Simulation summary

Cu2SSe (P3m1, No. 156), -2.25% biaxial strain in the (0001) plane, other dimensions held / PBEsol / ⟨dNN⟩: 2.248 Å / minimum first-shell distance around S: 2.107 Å / longest S–neighbour distance in the first coordination sphere: 2.260 Å
Co3NiGe2 (Pm), +1.5% shear strain between [100] and [010] / PBEsol / net spin moment: 0.26 Bohr magnetons per atom
elemental cadmium (R-3m, No. 166) / PBEsol+D3(BJ) / density of states N(E) averaged over approximately EF ± 0.2 eV: 0.330 states/eV per atom / average electron speed at the Fermi level: 13.90 10⁵ m/s
tin(IV) oxide (P3221, No. 154) / LDA / cell volume per atom: 14.2 A^3/atom [expt.: SnO2 (P42/mnm): volume = 11.91 Å³/atom (diffraction)]
Fe2Co2Ni (R3m, No. 160), -4.5% biaxial strain in the (0001) plane / PBE / density of states N(E) averaged over approximately EF ± 0.2 eV: 1.124 states/eV per atom / spin polarisation near the Fermi level: -20.01 % / maximum spin magnetic moment on a single atom: 2.100 μB / energy difference ΔE with respect to the unstrained lattice: 64.79 meV/atom / direction-averaged in-plane stress σip (positive for tension): -21.46 GPa
Ba2ZrTiO6 (P4/mmm), -3% biaxial strain in the (001) plane / PBEsol / direction-averaged in-plane stress σip (positive for tension): -12.54 GPa
B2 platinum manganese (Pm-3m, No. 221) / PBE (remark: not the ground state) / net spin moment: 2.27 Bohr magnetons per atom
HgZnS2 (P3m1) / MACE-MPA-0 (machine-learned potential) / elastic tensor component C44: 18.43 GPa
ZnCd3S4 (Cm), +3% uniaxial strain along [001], other dimensions held / HSE06@PBE / theoretical lowest direct band-gap energy E_dir: 2.174 eV
TlInSSe (P4/mmm, No. 123) / PET-OMAD-S (machine-learned potential) (remark: without LO-TO splitting) / top zone-centre optical mode: 168 cm⁻¹
Pb4Se3Te (P4mm, No. 99) / SevenNet-0 (machine-learned potential) (remark: doubtful: it includes the strain energy of another functional's geometry) / formation energy per atom: -0.53 eV per atom
Rb6GaAlO6 (Cm, No. 8), -2.4% biaxial strain in the (001) plane / PBE / longest O–neighbour distance in the first coordination sphere: 1.968 Å / εzz (z normal to the (001) plane): 2.898 %
Ru2FeV (Fm-3m, No. 225) / SevenNet-l3i5 (machine-learned potential) (remark: without LO-TO splitting) / top zone-centre optical mode: 149 cm⁻¹
LiAc4HgGe2 (R-3m, No. 166), +1% uniaxial strain along [0001] / rev-vdW-DF2 / density of states N(E) averaged over approximately EF ± 0.2 eV: 0.984 states/eV per atom
Cs2PbCdCl6 (P4/mmm, No. 123), +1% biaxial strain in the (001) plane, other dimensions held / PBEsol / theoretical bandgap energy: 1.15 eV
Sr3FeCoO6 (R-3c) / PBE+U / maximum spin magnetic moment on a single atom: 4.220 μB